| Crystal | Space group | Theory | Remark | Atomic volume [Å³ per atom] | experimental value |
|---|---|---|---|---|---|
| fluorite cerium dioxide | - | vdW-DF3-opt2 | - | 13.4 | volume = 13.19 Å³/atom (295 K, diffraction) |
| siderite (FeCO3) | R-3c | AM05 | - | 9.5 | volume = 9.75 Å³/atom (diffraction) |
| Rh₂VSn | I4/mmm | PBE | - | 15.4 | volume = 15.04 Å³/atom (diffraction) |
| Au₂HfAl | Fm3̄m | BLYP | - | 19.0 | - |
| auricupride (Cu₃Au) | - | vdW-DF-cx | - | 12.9 | volume = 13.08 Å³/atom (diffraction) |
| cubic sodium tungstate | - | HSE06+D3 | - | 13.1 | volume = 13.59 Å³/atom (298 K, diffraction) |
| orthorhombic antimony sulfide | - | r2SCAN0 | - | 26.0 | volume = 24.37 Å³/atom (diffraction) |
| α-potassium hydrogen difluoride | I4/mcm | SCAN | - | 13.0 | volume = 13.68 Å³/atom (diffraction) |
| olivine cadmium orthogermanate | - | r2SCANh | - | 13.6 | volume = 13.54 Å³/atom (diffraction) |
| LaIn₃ | Pm3̄m | PBE0 | - | 27.0 | - |
| L12-ordered CoPt₃ | - | optB88-vdW | - | 14.7 | volume = 14.06 Å³/atom (diffraction) |
| bismuth oxyselenide | I4/mmm | r2SCANh | - | 18.4 | volume = 18.49 Å³/atom (diffraction) |
| orthorhombic platinum silicide | Pnma | MS2 | - | 14.8 | volume = 14.95 Å³/atom (diffraction) |
| thenardite (sodium sulphate) | Fddd | revPBE+D3 | - | 12.7 | volume = 12.67 Å³/atom (diffraction) |
| Hf₃Ge₂ | P4/mbm | revTPSS | - | 18.3 | - |
| NaOsO₃ | Pnma | revPBE | - | 11.4 | - |
| cubic perovskite potassium magnesium fluoride | - | r2SCAN+D4 | - | 12.6 | volume = 12.70 Å³/atom (diffraction) |
| rock-salt NaBr | Fm-3m | r2SCAN+rVV10, at 300 K with vibrations | - | 26.5 | volume = 26.65 Å³/atom (305 K, diffraction) |
| L21 Co₂FeGe | - | RPBE | - | 12.2 | - |
| Cs₂ZnGe₃S₈ | P2₁/c | rev-vdW-DF2 | it relaxed far from the starting structure | 27.3 | volume = 27.55 Å³/atom (293 K, diffraction) |
| K3NaSn3Se8 | P4/nbm | SCAN | - | 30.7 | - |
| orthorhombic palladium monogermanide | - | optB88-vdW | - | 16.6 | volume = 15.75 Å³/atom (diffraction) |
| distorted-rutile niobium dioxide | I4₁/a | PET-OMATPES (a learned potential that was trained on r2SCAN), at its own relaxed structure and not DFT's | - | 12.1 | volume = 11.72 Å³/atom (diffraction) |
| YNiAl | P-62m | HSE06+D3 | - | 17.2 | - |